Formula, Symmetry, Case, experiment, Functional, Remark, Result
monoclinic GePb2Te3, "C2/m, monoclinic", on the lattice of GeSn2Te3, -, WC, -, calculated energy gap 0.42 eV
cubic LaCu3B, "Pm-3m, cubic", -, -, r2SCAN, -, average volume per atom 15.2 Å³/atom
trigonal CdSiTeO6, "P312, trigonal", -, -, BEEF-vdW, -, bulk modulus 123 GPa
cubic Pd7Cd, "Fm-3m, cubic", -, -, GFN1-xTB (tight binding), -, longitudinal sound velocity vl (polycrystalline) 3.626 km/s; aggregate shear-wave velocity VS 1.229 km/s; elastic Debye temperature θD 165.4 K
AlB4N3P2, R3m, -1% biaxial strain in the (0001) plane, -, r2SCANh, -, calculated direct band gap 2.123 eV
tetragonal Y4Se3OF4, "I4mm, tetragonal", -, -, r2SCAN, -, highest Γ-point phonon frequency of the simulation cell 616.4 cm⁻¹
trigonal Cd2HgS2Te, "P3m1, trigonal", -, -, BEEF-vdW, -, elastic stiffness coefficient c44 10.92 GPa; isotropic Poisson ratio (VRH) 0.354; longitudinal sound velocity vl (polycrystalline) 3.188 km/s; aggregate shear-wave velocity VS 1.514 km/s; elastic Debye temperature θD 162.5 K
B1 lead sulphide, -, -1.5% uniaxial strain along [110], unstrained PbS (Fm-3m): highest zone-centre phonon = 65 cm⁻¹ (at 300 K), r2SCAN+rVV10, without LO-TO splitting, maximum zone-center phonon frequency (no LO-TO splitting) 75 cm⁻¹
tetragonal HfTi3Mo2Pt2, "I4mm, tetragonal", -, -, r2SCAN, -, lowest zone-centre optic mode frequency (negative when imaginary) 68.96 cm⁻¹
monoclinic Sb2N4Se3S, "Cm, monoclinic", -, -, r2SCAN+D3(BJ), -, D_calc 3.814 g/cm3; average nearest-neighbour interatomic distance 2.053 Å; lattice parameter along the a axis 20.15 Å; unit cell dimension b 3.792 Å; unit-cell parameter c 6.614 Å; β (conventional cell) 101.6 degrees
NbIrTiAl, F-43m, -, -, PBEsol, not the ground state, calculated energy gap 0.00 eV
trigonal SrCa2Te3, "P-3m1, trigonal", -, -, PBEsol, -, elastic Debye temperature θD 234.3 K
rhombohedral Rh4Bi4Se3S, "R3, rhombohedral", +0.8% uniaxial strain along [11-20], -, PBEsol, -, average volume per atom 20.3 Å³/atom
rhombohedral Ba2Rh2Al, "R-3m, rhombohedral", -, -, r2SCAN, -, average volume per atom 32.7 Å³/atom
orthorhombic Rb2NaAgTiSe4, "C222, orthorhombic", -, -, rMS-RPBEl, -, average volume per atom 34.4 Å³/atom
monoclinic SrGeAs2O8, "C2/m, monoclinic", on the lattice of BaGeAs2O8, -, PBEsol, -, "lowest zone-centre optic mode frequency (negative when imaginary) -34.02 cm⁻¹; mean clamped-ion dielectric constant 3.333; n_avg (long-wavelength limit, mean over directions) 1.826"